Computed values

formula & space group & method & V/N [A^3/atom] & experiment \\
\hline
double perovskite WNiCa$_{2}$O$_{6}$ & - & r²SCAN+U+rVV10 & 11.4 & volume = 11.50 Å³/atom (diffraction) \\
NbLa$_{3}$O$_{7}$ & Cmcm & HSE06 & 14.9 & volume = 15.01 Å³/atom (diffraction) \\
AlCs$_{3}$Te$_{3}$ & P2$_{1}$/c & r²SCAN+rVV10 & 44.3 & volume = 44.95 Å³/atom (293 K, diffraction) \\
Ti3GeO8 & C222 & r²SCAN+rVV10 & 11.1 & - \\